First-principles data

Calculations on V2O5 [C2/m] with hybrid DFT (HSE06) yield a calculated minimum direct energy gap of 4.00 eV. In the lab, V2O5 (Pmmn) shows a smallest direct gap of 2.3 eV (powder, diffuse reflectance).
With hybrid DFT (HSE06), we obtain for BaSrAl2Ge2N6 [Pmc2_1] a calculated minimum direct energy gap of 3.52 eV, a bandgap calculated with spin–orbit coupling (SOC) of 3.33 eV, a ρ of 5.25 g/cm3 and an energy above the lowest-energy combination of other phases of 35 meV/atom.
Calculations on calcium cadmium oxide (CaCdO2) [I4_1/amd] with hybrid DFT (HSE06) yield a calculated minimum direct energy gap of 3.52 eV, a bandgap calculated with spin–orbit coupling (SOC) of 2.52 eV, a ρ of 5.74 g/cm3 and an energy above the lowest-energy combination of other phases of -2 meV/atom. Experimentally, Cd0.5Ca0.5O (alloy, Fm-3m) has an optical gap of 2.83 eV.
Calculations on CoSbO4 [P-42_1m] with r²SCAN+U yield a calculated minimum direct energy gap of 1.14 eV.
With DFT (r2SCAN), we obtain for Na4Cu2SbP [Amm2] a calculated minimum direct energy gap of 0.94 eV.
With hybrid DFT (HSE06), we obtain for AgMgBeAlSe4 [I-4] a calculated minimum direct energy gap of 3.18 eV.
Calculations on YB3O6 [Pbcn] with r²SCAN+rVV10 yield a calculated minimum direct energy gap of 6.07 eV.
Calculations on tin oxide (Sn5O6) [P2_1/c] with hybrid DFT (HSE06) yield a calculated minimum direct energy gap of 2.33 eV.
Calculations on lithium magnesium fluoride (Li2MgF4) [P4_122] with hybrid DFT (HSE06) yield a calculated minimum direct energy gap of 10.12 eV.
Calculations on Ba2CdSeO6 [Fm-3m] with hybrid DFT (HSE06) yield a calculated minimum direct energy gap of 1.65 eV and a bandgap calculated with spin–orbit coupling (SOC) of 1.65 eV.
With r²SCANh, we obtain for yttrium molybdenum nitride (Y2Mo3N6) [P6_3/mcm] a calculated minimum direct energy gap of 0.64 eV, a bandgap calculated with spin–orbit coupling (SOC) of 0.63 eV, a ρ of 7.09 g/cm3 and an energy above the lowest-energy combination of other phases of -68 meV/atom.
Calculations on Rb2Zn3Sn2S8 [C222] with hybrid DFT (HSE06) yield a calculated minimum direct energy gap of 2.42 eV and a bandgap calculated with spin–orbit coupling (SOC) of 2.40 eV.